First-principles data

| Formula | Space group | System | Theory | Remark | Result | measured |
|---|---|---|---|---|---|---|
| CF$_{4}$ | I-43m | (100) facet | r2SCAN+rVV10 | - | γ$_{surf}$ 0.1 J/m^2 | - |
| CoS | F-43m | - | r²SCAN | - | cell volume per atom 18 Å³/atom | CoS (P63/mmc): volume = 12.66 Å³/atom (diffraction) |
| In5GaPb4 | P4/m | - | r²SCAN | - | cell volume per atom 28 Å³/atom | - |
| CaLaSiI$_{3}$ | P3m1 | - | r2SCAN, from the optical spectrum | - | Drude plasma frequency 2.37 eV | - |
| MnNi$_{6}$Cu | Fm-3m | - | r²SCAN | - | bulk modulus B 193 GPa | - |
| TaMo$_{8}$Fe | P4/m | (121) facet | r²SCAN | - | γ$_{surf}$ 2.9 J/m^2 | - |
| ScAlRhTa$_{3}$O$_{6}$F$_{12}$ | P-1 | - | r2SCAN+rVV10 | - | D$_{calc}$ 4.74 g/cm^3; formation energy ΔE$_{cp}$ relative to the most competing phases 165 meV per atom; E$_{coh}$ per atom 5.94 eV per atom | - |
| Na$_{10}$Cu$_{5}$Ti$_{4}$GeO$_{20}$ | C2/m | - | r2SCAN+U | the magnetic order is undecided | maximum magnetic moment on an individual atom 0.69 μB; magnetic polarization J 0.14 T; E(lowest non-FM order) − E(FM) 0.0 meV per magnetic atom | - |